CuIn8Ga7Al16O48 (P2) / hybrid DFT (HSE06) / E_f: -2.32 eV atom⁻¹
Hf10Ge4Si8SbTe (Pmm2) / DFT (r2SCAN) / E_f: -0.70 eV atom⁻¹
Mo3Zn2N (P4132) / DFT (r2SCAN) / E_f: -0.20 eV atom⁻¹
Li2Co12Ni7 (P-6) / DFT (r2SCAN) / E_f: 0.06 eV atom⁻¹
Y9Bi5O5 (P4/n) / r2SCAN+rVV10 / E_f: -2.34 eV atom⁻¹
Sc2Co2Sn (P4/mbm) / DFT (r2SCAN) / E_f: -0.37 eV atom⁻¹
lanthanum disilicate (La2Si2O7) (P2_1/m) / DFT (r2SCAN) / E_f: -3.47 eV atom⁻¹
D023 MnPd3 (I4/mmm) / DFT (r2SCAN) / E_f: -0.36 eV atom⁻¹
lead dibromide (PbBr2) (P-3m1) / r2SCAN+rVV10 / E_f: -1.01 eV atom⁻¹ [experiment: PbBr2 (Pnma): formation enthalpy -278.7 kJ/mol, or -0.9628 eV/atom (standard enthalpy quoted from a thermochemical table)]
germanium(IV) sulfide (GeS2) (Ibam) / DFT (r2SCAN) / E_f: -0.37 eV atom⁻¹ [experiment: GeS2 (phase not stated): formation enthalpy -125.4 kJ/mol (298 K)]
ScW2Mo (P4/nmm) / DFT (r2SCAN) / E_f: 0.03 eV atom⁻¹
CaYCo2Al4 (P2_1/m) / DFT (r2SCAN) / E_f: -0.38 eV atom⁻¹
LaTa3W2MoS12 (P3) / r2SCAN+rVV10 / E_f: -1.26 eV atom⁻¹
h-YMO (P6_3cm) / r2SCAN+U / E_f: -3.05 eV atom⁻¹
Ti16WRu15 (Fm-3m) / DFT (r2SCAN) / E_f: -0.79 eV atom⁻¹
Y16Ni15AlO55F (R3m) / r2SCAN+U / E_f: -2.30 eV atom⁻¹
Pd2Sc2O7 (Fd-3m) / DFT (r2SCAN) / E_f: -2.06 eV atom⁻¹
MgCd2ZnTe4 (I-4) / HSE06+D3 / E_f: -0.60 eV atom⁻¹
SrLaSc3RuSn2 (P4/mmm) / DFT (r2SCAN) / E_f: -0.73 eV atom⁻¹
Re4OsC2 (P63/mmc) / DFT (r2SCAN) / E_f: -0.07 eV atom⁻¹
Y6Al4Zr6N9 (P-3m1) / DFT (r2SCAN) / E_f: -1.53 eV atom⁻¹
MgScTi2CN3 (R3m) / DFT (r2SCAN) / E_f: -1.47 eV atom⁻¹
Na2Ni2N (P4/mmm) / DFT (r2SCAN) / E_f: 0.09 eV atom⁻¹
BiMgO(PO4) (P2_1/c) / DFT (r2SCAN) / E_f: -2.38 eV atom⁻¹